Fe<sub>3</sub>SSe<sub>2</sub> (space group P6<sub>3</sub>/mmc) by PBE => formation energy -0.12 eV/atom
CaZn<sub>2</sub>S<sub>2</sub>Se (space group Imm2) by PBEsol => electron band mass 0.22 m0
BiTeI, 2D form, strained +0.75% along both in-plane axes by LDA (remark: doubtful) => ionisation energy 5.77 eV
ordered In<sub>0.4</sub>Ga<sub>0.2</sub>Al<sub>0.4</sub>P (space group R3m), ε_[1-100] = +1.2%, uniaxial by PBEsol => E(ε) − E(0) 1.067 meV per atom, uniaxial stress (tension positive) 1.284 GPa
NaCuTe (space group P4/nmm) by PBE+SOC => softest optical mode frequency at q = 0 (negative if unstable) -27.84 cm⁻¹
Sn<sub>4</sub>ZrSe<sub>10</sub> (space group P-3m1), cell parameters taken from Sn<sub>4</sub>GeSe<sub>10</sub> by optB88-vdW (remark: doubtful: the gap is so narrow that the bands may be inverted) => hole effective mass (harmonic mean over directions) 0.455 m0
Al<sub>2</sub>B<sub>2</sub>N<sub>3</sub>As (space group Amm2), cell parameters taken from Al<sub>2</sub>B<sub>2</sub>N<sub>3</sub>P by PBEsol => calculated energy band gap 0.00 eV
anti-Ruddlesden-Popper Ca<sub>4</sub>P<sub>2</sub>O, cell parameters taken from Ca<sub>4</sub>As<sub>2</sub>O by r²SCAN => polycrystalline shear modulus in the Voigt-Reuss-Hill approximation 43.98 GPa, polycrystalline Young's modulus (Hill) 104.3 GPa, C<sub>11</sub> 131.3 GPa, C<sub>12</sub> 15.68 GPa, C<sub>13</sub> 24.74 GPa
double perovskite Ba2ScNbO6 (space group Fm-3m) by r²SCAN => calculated lowest direct bandgap 3.149 eV
Ni3Si (space group Pm-3m) by revPBE => Fermi velocity averaged over the Fermi surface 1.619 10⁵ m/s
Be<sub>3</sub>CS (space group P3m1), (0001) biaxial strain, ε = -1.2% by PBE+D3(BJ) => calculated lowest direct bandgap 2.202 eV
Ge<sub>5</sub>C<sub>3</sub> (space group P-43m), ε_[001] = -1%, uniaxial by PET-OMat-S (machine-learned potential) => softest optical mode frequency at q = 0 (negative if unstable) 136.2 cm⁻¹
fluorite-type CoSi<sub>2</sub> (space group Fm-3m), (001) biaxial strain, ε = +1% by GFN1-xTB (tight binding) => E(ε) − E(0) 1.207 meV per atom, average in-plane stress (tensile positive) 1.500 GPa
Pt3PdGeSi3 (space group Pm), +1.5% biaxial strain in the (100) plane by PET-OMat-S (machine-learned potential) => E(ε) − E(0) 3.482 meV per atom, average in-plane stress (tensile positive) 2.368 GPa
CrVO<sub>4</sub> (space group P-42<sub>1</sub>m), (100) biaxial strain, ε = -1.2% by PBE => volume 9.8 Å3/atom [lab value: unstrained CrVO4 (Cmcm): volume 11.38 Å³/atom (diffraction)]
InGa<sub>2</sub>Al<sub>3</sub>N<sub>6</sub> (space group Cm) by PBEsol => volume 11.5 Å3/atom
PdCo (space group P-3m1) by vdW-DF2 => magnetic moment 1.05 μ_B/atom [lab value: PdCo (phase not stated): saturation moment per atom 1.16 μB]
Ba<sub>2</sub>BiNbO<sub>6</sub> (space group P4/mmm) by PBE => volume 16.3 Å3/atom
BaCaAl7Ga (space group P2), +2% biaxial strain in the (010) plane by SevenNet-l3i5 (machine-learned potential) => volume 22.9 Å3/atom
RbZn<sub>2</sub>BO<sub>3</sub>F<sub>2</sub> (space group R32) by PBEsol+D3 => calculated lowest direct bandgap 3.902 eV
B20 NiSi (space group P2<sub>1</sub>3) by SevenNet-l3i5 (machine-learned potential) => volume 11.5 Å3/atom [lab value: NiSi (Pnma): volume 12.09 Å³/atom (diffraction)]
ordered Cd<sub>0.5</sub>Hg<sub>0.5</sub>S (space group P-4m2) by r²SCAN => C<sub>33</sub> 70.18 GPa, C<sub>44</sub> 23.55 GPa, Poisson's ratio (Hill) 0.379, aggregate compressional wave velocity V<sub>P</sub> 3.647 km s⁻¹, v<sub>t</sub> (polycrystal) 1.611 km s⁻¹, Debye characteristic temperature from elastic data 183.2 K
Ba6SiGeO10 (space group I-42m) by r²SCAN (remark: doubtful) => hole effective mass (harmonic mean over directions) 1.225 m0
Mo3ReS8 (space group Imm2, no. 44), under uniaxial strain of +1.5% in the [100] direction by GFN1-xTB (tight binding) (remark: doubtful: it relaxed to a cell whose proportions differ from the given one's by over 8%) => density of electronic states g(E) within roughly 0.4 eV on either side of the Fermi level 0.225 states/eV per atom, E(ε) − E(0) 1.433 meV per atom, uniaxial stress (tension positive) 1.650 GPa
Cd3ZnS4 (space group P-43m), on the lattice of Cd3ZnSe4 by PBEsol => Poisson's ratio (Hill) 0.231, aggregate compressional wave velocity V<sub>P</sub> 3.881 km s⁻¹, v<sub>t</sub> (polycrystal) 2.296 km s⁻¹, Debye characteristic temperature from elastic data 253.6 K
LaThRu<sub>6</sub>B<sub>4</sub> (space group P6/mmm), (10-10) biaxial strain, ε = -3% by PBEsol => density of electronic states g(E) within roughly 0.4 eV on either side of the Fermi level 0.695 states/eV per atom, E(ε) − E(0) 31.78 meV per atom, average in-plane stress (tensile positive) -13.21 GPa
perovskite KMgH<sub>3</sub>, (001) biaxial strain, ε = -0.75% by r²SCAN => E(ε) − E(0) 0.478 meV per atom, average in-plane stress (tensile positive) -0.642 GPa
ordered HfVSi<sub>1.5</sub>Ge<sub>0.5</sub> (space group Pm) by SevenNet-l3i5 (machine-learned potential) => volume 15.7 Å3/atom
spinel CdGa<sub>2</sub>O<sub>4</sub> by PET-MAD-S 1.6 (machine-learned potential) => volume 11.4 Å3/atom
ordered Hf<sub>0.25</sub>Ti<sub>0.75</sub>Si (space group Pmmm), pressurized to 2.5 GPa by rVV10 => calculated energy band gap 0.00 eV
SrZrAl<sub>8</sub> (space group C2/m) by PET-OMat-S (machine-learned potential) => polycrystalline shear modulus in the Voigt-Reuss-Hill approximation 28.37 GPa, polycrystalline Young's modulus (Hill) 74.22 GPa, Poisson's ratio (Hill) 0.308, aggregate compressional wave velocity V<sub>P</sub> 5.609 km s⁻¹, v<sub>t</sub> (polycrystal) 2.955 km s⁻¹, Debye characteristic temperature from elastic data 361.4 K
K2Mn2Si2O7 (space group P-31m) by PBE+U => a-axis length 5.277 Å, cell length c 6.780 Å